First-principles data

| Crystal | Symmetry | expt. | Method | Volume per atom [Å3/atom] |
|---|---|---|---|---|
| KBaBi | No. 62 | - | DFT-HSE06 | 43.2 |
| K2PbF6 | P-31c | - | DFT-PBEsol | 19.7 |
| Mg6Pd | No. 139 | - | DFT-PBE | 21.0 |
| GaHf2NbO8 | No. 82 | - | DFT-r2SCAN | 10.7 |
| Ba4Bi2O | No. 107 | - | DFT-HSE06 | 37.7 |
| ThIn | No. 62 | ThIn (Pbcm): volume 29.22 Å³/atom (diffraction) | DFT-r2SCAN | 30.4 |
| Bi2InPSe3 | No. 156 | - | rev-vdW-DF2 | 26.9 |
| Ca2BrF2 | No. 139 | - | optB86b-vdW | 20.9 |
| BaPd2Zn2 | No. 139 | - | DFT-r2SCAN | 21.2 |
| Ti(SCN)2Cl2 | No. 13 | - | r2SCAN+D4 | 22.9 |
| CdTh(PO4)2 | No. 7 | - | DFT-r2SCAN | 12.0 |
| BaZnPb | No. 194 | volume 32.34 Å³/atom (diffraction) | DFT-r2SCAN | 33.0 |
| NaBe2F5 | No. 5 | - | r2SCAN+rVV10 | 11.8 |
| TlInCl2 | No. 12 | - | vdW-DF-cx | 28.8 |
| Nb3AuB4 | No. 187 | - | DFT-r2SCAN | 11.5 |
| ordered inverse spinel Mg2SnO4 | No. 91 | - | DFT-HSE06 | 11.5 |